DFT results

## Cs2PoI6 (Fm-3m)
HSE06 hybrid DFT results
volume per atom: 49 Å³/atom
experimental value: volume = 45.52 Å³/atom (diffraction)

## monoclinic Cr₃TiC₂N₂ (C2/m)
HSE06 hybrid DFT results
volume per atom: 8 Å³/atom

## AgAlTe2 (P-4m2)
optPBE-vdW results
volume per atom: 32 Å³/atom
experimental value: AgAlTe2 (I-42d): volume = 29.31 Å³/atom (diffraction)

## monoclinic Sc₂Se₂Te (Cm)
r2SCAN+rVV10 results
volume per atom: 26 Å³/atom

## Ca4La3YIr4Zn4 (C2)
SevenNet-l3i5 (machine-learned potential) results
volume per atom: 25 Å³/atom

## KNaLiLaI6 (R3)
DFT-LDA results
volume per atom: 37 Å³/atom

## Cr2Co3Ni3 (Fmmm)
GGA-PBEsol results
remark: doubtful
volume per atom: 10 Å³/atom

## triclinic VTa₃O₁₀ (P1)
GGA-PBEsol results
volume per atom: 12 Å³/atom

## SrNi4In2 (I4/mcm)
SevenNet-0 (machine-learned potential) results
volume per atom: 18 Å³/atom

## monoclinic ScClI₂ (C2/m)
PET-OMat-S+D3(BJ) (machine-learned potential) results
volume per atom: 35 Å³/atom

## orthorhombic ZnHf₂N (Cmcm)
GGA-PBEsol results
volume per atom: 15 Å³/atom

## Cs4BeP2 (R-3m)
r2SCAN meta-GGA results
volume per atom: 41 Å³/atom

## Ti2TaMoPt4Al8 (Fmm2)
GGA-PBEsol results
volume per atom: 15 Å³/atom

## monoclinic PtSn₂HfSe₈ (Cm)
HSE06+D3 results
volume per atom: 25 Å³/atom

## monoclinic Ti₂Mo₂HfS₅Se₅ (Cm)
r2SCAN+rVV10 results
volume per atom: 21 Å³/atom

## monoclinic Zn₃Hg₂Se₃Te₂ (Cm)
PET-OMat-S (machine-learned potential) results
volume per atom: 29 Å³/atom